Calculated properties

- GaLiS<sub>4</sub>Zn<sub>2</sub> in #121, under an applied pressure of 5 GPa: PBEsol cell volume per atom 18.1 Å^3/atom
- RhSbS in P213: DD-r2SCANH computed band gap 1.38 eV
- F<sub>6</sub>NiSn in #148, under an applied pressure of 2.5 GPa: HSEsol net magnetization 0.25 Bohr magnetons per atom
- Cd3PI3 in Pm: r²SCAN ΔE<sub>f</sub> -0.65 eV per atom
- AlCdNO in #26, constrained to the ZnAlNO lattice: LDA computed min. direct gap 2.054 eV
- Ca2CdTeO6 in R3: vdW-DF3-opt1 computed min. direct gap 2.189 eV [lab value: Ca2CdTeO6 (P21/c): band gap 3.9 eV (powder, diffuse reflectance)]
- orthorhombic Br<sub>3</sub>CsPb, under uniaxial strain of -1.2% in the [100] direction: TPSS computed band gap 3.03 eV
- Ta2MnVPt4 in Cmmm: PBEsol softest optical mode frequency at q = 0 (negative if unstable) 92.18 cm^-1
- Al<sub>3</sub>Bi<sub>3</sub>CsH<sub>3</sub>K<sub>2</sub> in #146: r²SCAN orientationally averaged effective hole mass (harmonic average) 0.139 m_0, highest Gamma-point phonon wavenumber of the calculated cell 1604 cm^-1, energy relative to the composition-weighted average of CsAlBiH and KAlBiH in their P3m1 forms 5.204 meV per atom
- CTaZr in #156, constrained to the HfZrC lattice: r2SCAN+rVV10 near-Fermi-level density of states (DOS, window half-width ≈ 0.2 eV) 1.077 states/eV per atom, ⟨v<sub>F</sub>⟩ 2.486 10⁵ m/s, unscreened plasma energy averaged over polarisation directions 3.951 eV, in-plane Drude plasma frequency 3.881 eV, Drude ħω_p (c-axis component) 4.087 eV, orientation-averaged ρλ product 9.448 10⁻¹⁶ Ω m²
- As<sub>2</sub>Ga<sub>4</sub>PSb in #121: HISS+SOC computed band gap 1.49 eV
- BrClMgO<sub>2</sub>Sr<sub>2</sub> in #107: r²SCAN orientationally averaged effective hole mass (harmonic average) 1.653 m_0
- KO<sub>3</sub>Ta in #38: PBEsol direction-averaged optical dielectric constant 5.458, zero-frequency electronic refractive index (directional average) 2.336 [lab value: KO3Ta (Pm-3m): electronic permittivity 4.592, refractive index 2.152 (single crystal, refractive index at 1539 nm)]
- BaCaSn2O6 (barium calcium tin oxide) in Imm2, orthorhombic: r2SCAN+D3(BJ) cell volume per atom 13.3 Å^3/atom
- BaEuGe<sub>6</sub>Ir<sub>2</sub> in #38: MACE-MPA-0 (machine-learned potential) ΔE<sub>f</sub> -0.53 eV per atom
- ordered In<sub>0.5</sub>Ga<sub>0.5</sub>P in #156: SCAN cell volume per atom 22.8 Å^3/atom
- Li2AgCu2 in I4/mmm: BEEF-vdW cell volume per atom 14.2 Å^3/atom
- Ca<sub>2</sub>S<sub>3</sub>SeZn<sub>2</sub> in #6: PET-OMat-S (machine-learned potential) (remark: without LO-TO splitting) ω<sub>max</sub>(Γ) 300 cm^-1
- rock-salt NaF in Fm-3m, +1.5% biaxial strain in the (111) plane: PBEsol cell volume per atom 12.6 Å^3/atom [lab value: unstrained NaF (Fm-3m): volume 12.49 Å³/atom (341 K, diffraction)]
- Al<sub>4</sub>AsBSb<sub>4</sub> in #160: HSE06 near-Fermi-level density of states (DOS, window half-width ≈ 0.2 eV) 0.038 states/eV per atom
- NbW<sub>4</sub> in #139: PBEsol ρλ figure of merit for basal-plane transport 11.01 10⁻¹⁶ Ω m², bulk resistivity × MFP, c direction 13.03 10⁻¹⁶ Ω m², Poisson's ratio (Voigt–Reuss–Hill average) 0.297, polycrystalline longitudinal elastic wave velocity v<sub>l</sub> 5.252 km/s, S-wave velocity of the polycrystalline material 2.821 km/s, elastic Debye temperature θ<sub>D</sub> 372.1 K
- VRuPtAu in Pmmm, +3% biaxial strain in the (100) plane: MACE-MPA-0 (machine-learned potential) total energy per atom referenced to zero strain 22.90 meV per atom, mean biaxial stress (tension positive) 7.427 GPa
- CaSn<sub>2</sub>Te<sub>3</sub> in #164: r²SCAN lattice parameter a 4.520 Å, unit-cell edge length c 11.13 Å, ρ 5.566 g/cm^3, mean nearest-neighbour distance 3.196 Å
- LaRhSi in P4/nmm: r²SCAN computed band gap 0.00 eV [lab value: LaRhSi (cubic, P213): band gap 0 eV (a metal, no gap)]